Simulation summary

crystal; space group; system; method; remark; theoretical opt. band gap [eV]; expt.
cristobalite-type BO₄P; I4̄, no. 82; on the r2SCAN structure; r2SCAN with independent particles and r2SCAN's gap, where absorption reaches 1 per μm; by direct transitions alone, 0.99 eV above the indirect gap; 9.25; -
triclinic S₂SbTl; -; on the r2SCAN+rVV10 structure; r2SCAN+rVV10 with independent particles and HSE06's gap, where absorption reaches 1 per μm; -; 2.08; band gap 1.56 eV (300 K, indirect, reflectivity)
2H-SnS2; P-3m1; on the r2SCAN+rVV10 structure; r2SCAN+rVV10 with independent particles and G0W0's gap, where absorption reaches 1 per μm; by direct transitions alone, 0.42 eV above the indirect gap; 3.01; band gap 2.22 eV (hexagonal, 300 K)
AsZn; Pbca, no. 61; on the r2SCAN structure; G0W0 and the Wannier-Mott model, for the lowest exciton, which may be dark or indirect; estimated for the indirect exciton, with the direct one at 1.32 eV, and with the binding by the Wannier–Mott model; 0.87; band gap 0.9 eV (diffuse reflectance)
NaLuS2; R-3m; on the r2SCAN structure; r2SCAN with independent particles and HSE06's gap, where absorption reaches 1 per μm; by direct transitions alone, 1.06 eV above the indirect gap; 4.34; -
rocksalt BrK; Fm3̄m, no. 225; on the r2SCAN+rVV10 structure; G0W0 and the Bethe-Salpeter equation, for the lowest exciton, which may be dark or indirect; -; 6.70; band gap 7.5 eV
Cs₂HgSe₂; Pbam, no. 55; on the r2SCAN+rVV10 structure; r2SCAN+rVV10 with independent particles and HSE06's gap, where absorption reaches 1 per μm; -; 3.25; optical gap 3.0 eV (at an unstated temperature, by diffuse reflectance, on a powder)
Ga₄Se₇Sn; Pc, no. 7; on the r2SCAN+rVV10 structure; r2SCAN+rVV10 with independent particles and HSE06's gap, where absorption reaches 1 per μm; by direct transitions alone, 0.18 eV above the indirect gap; 2.79; band gap 2.55 eV (monoclinic, single crystal)
c-N₄Zr₃; I4̄3d, no. 220; on the r2SCAN structure; G0W0 and the Wannier-Mott model, for the lowest exciton, which may be dark or indirect; with the binding by the Wannier–Mott model; 1.45; "band gap 1.6 eV (cubic Th3P4 type, direct; spectroscopy combined with theory, soft X-ray spectroscopy)"
YCd4O(BO3)3; Cm; on the r2SCAN structure; r2SCAN with independent particles and HSE06's gap, where absorption reaches 1 per μm; by direct transitions alone, 1.08 eV above the indirect gap; 4.83; -
PbF2; Fm-3m; on the r2SCAN structure; r2SCAN with spin-orbit coupling, by independent particles and with the shift to HSE06's gap, where absorption reaches 1 per μm; by direct transitions alone, 0.13 eV above the indirect gap; 5.45; band gap 5.0 eV (CaF2 type, approximate)
zincblende CdTe; F4̄3m, no. 216; on the r2SCAN+rVV10 structure; r2SCAN+rVV10 with independent particles and G0W0's gap, where absorption reaches 1 per μm; -; 1.83; band gap 1.44 eV (298 K)
Ba₂HgS₅; Pnma, no. 62; on the r2SCAN+rVV10 structure; G0W0 and the Bethe-Salpeter equation, for the lowest exciton, which may be dark or indirect; -; 2.64; -
huanzalaite (MgO₄W); -; on the r2SCAN structure; r2SCAN with independent particles and HSE06's gap, where absorption reaches 1 per μm; by direct transitions alone, 0.08 eV above the indirect gap; 4.95; optical gap 4.17 eV (at an unstated temperature, by ultraviolet–visible spectroscopy, on a sample made by solid-state reaction)
CdP₄; P2₁/c, no. 14; on the r2SCAN structure; G0W0 and the Wannier-Mott model, for the lowest exciton, which may be dark or indirect; estimated for the indirect exciton, with the direct one at 1.18 eV, and with the binding by the Wannier–Mott model; 1.03; band gap 0.91 eV
NaCl-type LaP; -; on the r2SCAN structure; r2SCAN with independent particles and HSE06's gap, where absorption reaches 1 per μm; by direct transitions alone, 0.38 eV above the indirect gap; 0.53; -